Compound, Symmetry, Case, Method, Remark, Result, experiment
Sr(NO3)2, Pa-3, -, LAK, -, formation energy -1.19 eV per atom, formation enthalpy = -975.9 kJ/mol (298 K)
monoclinic HfO₂, P2₁/c, -, HSEsol, -, calculated least direct gap 5.72 eV, "smallest direct gap = 5.61 eV (monoclinic, powder, 300 K, diffuse reflectance)"
AlNb₄C₃ MAX phase, -, -, MS2, -, bulk modulus 228 GPa, -
B1 CsF, -, -, HSE06, -, volume 27.9 Å³ per atom, volume = 27.11 Å³/atom (diffraction)
Hg₃AsS₄Br, P6₃mc, -, r2SCAN, -, formation energy -0.29 eV per atom, -
honeycomb IrLi₂O₃, -, -, r2SCANh, -, calculated least direct gap 1.37 eV, band gap = 0.34 eV (optical conductivity onset)
double perovskite WCaSr₂O₆, P2₁/c, -, revPBE+D3, -, lattice constant a 5.764 Å; lattice constant b 5.890 Å; lattice constant c 10.039 Å; cell angle β 125.19 degrees, "a = 5.77, b = 5.854 Å (powder X-ray diffraction, on the paper's own axes)"
PbCl2-type ThS₂, Pnma, -, r2SCANh, -, calculated band gap 1.95 eV, -
Ti₂La₂O₇, P2₁, -, r2SCAN0, -, volume 12.5 Å³ per atom, volume = 12.65 Å³/atom (diffraction)
WNa₃O₄Cl, P4/nmm, structure from r2SCAN relaxation, QSGW, -, calculated least direct gap 9.23 eV, -
Tl₆SeI₄, P4/mnc, -, optB88-vdW, -, formation energy -0.61 eV per atom, "formation enthalpy = -609.7 kJ/mol (298 K, EMF)"
Ag2Mo2O7, P-1, -, RPBE, it relaxed far from the starting structure, calculated band gap 2.67 eV, band gap = 2.63 eV (diffuse reflectance)
InTlP₂Se₆, P1̄, -, HSE06+D3, D3 may have made this false, calculated least direct gap 2.33 eV, -
TmPO₄, I4₁/amd, -, HSE06+D3, -, formation energy -3.29 eV per atom, "formation enthalpy = -1965 kJ/mol (powder, 298.15 K, oxide-melt solution calorimetry)"
Ti₅Si₃, P6₃/mcm, -, rVV10, -, net magnetic moment 0.00 μB per atom, -
LiGdF4, I41/a, -, PBE0, in its own antiferromagnetic order, net magnetic moment 0.00 μB per atom, -
HgBaS₂, Pmc2₁, using the r2SCAN-rVV10 relaxed structure, DD-r2SCANH with spin-orbit coupling, -, calculated band gap 2.28 eV, -
karrooite (Ti₂MgO₅), Cmcm, -, revPBE, -, lattice constant a 3.766 Å; lattice constant b 9.881 Å; lattice constant c 10.208 Å, "a = 3.745, b = 9.728, c = 9.99 Å (diffraction, on the paper's own axes)"
ZrCl4, P2/c, -, r2SCAN, -, formation energy -2.10 eV per atom, "formation enthalpy = -980.52 kJ/mol (polycrystal, 298.15 K, chlorination calorimetry)"
LiEuPSe4, Ama2, -, rev-vdW-DF2, -, lattice constant a 9.736 Å; lattice constant b 9.819 Å; lattice constant c 7.296 Å, "a = 10.559, b = 10.415, c = 6.492 Å (crystal structure refinement, on the paper's own axes)"
BaB₆, Pm3̄m, -, MS2, -, bulk modulus 155 GPa, -
CuCa₂O₃, Immm, -, optB86b-vdW, -, bulk modulus 120 GPa, -
USi3, Pm-3m, -, PBE0, in its own antiferromagnetic order, net magnetic moment 0.00 μB per atom, -
Ruddlesden–Popper Ti₂Sr₃O₇, -, -, PBEsol, -, lattice constant c 20.222 Å, "a = 3.902, c = 20.371 Å (powder, X-ray diffraction)"
Al₂Fe₃Si₃O₁₂, Ia3̄d, -, optB88-vdW, -, lattice constant a 11.596 Å, "a = 11.532 Å (almandite (garnet), 296 K, X-ray diffraction)"
CuSr₂O₂Cl₂, I4/mmm, -, r2SCAN+D3, -, formation energy -2.44 eV per atom, -
PdSc, Pm3̄m, -, SCAN, -, volume 17.6 Å³ per atom, volume = 17.69 Å³/atom (diffraction)
SnVFe₂, Fm3̄m, -, PBE0, -, spin moment of Fe 2.72 μB; spin moment of V 0.02 μB, -
EuKGeS₄, P2₁, -, revPBE+D3, -, volume 24.8 Å³ per atom, "volume = 25.33 Å³/atom (167 K, diffraction)"
Nd₃Te₄, I4̄3d, -, PBEsol, -, lattice constant a 9.384 Å, a = 9.43 Å (Th3P4 type)
Yb2CdS4, Fd-3m, -, r2SCAN+D3, in its own antiferromagnetic order, net magnetic moment 0.00 μB per atom, -
Heusler GaMnRu₂, Fm3̄m, -, r2SCAN+rVV10, -, formation energy -0.35 eV per atom, -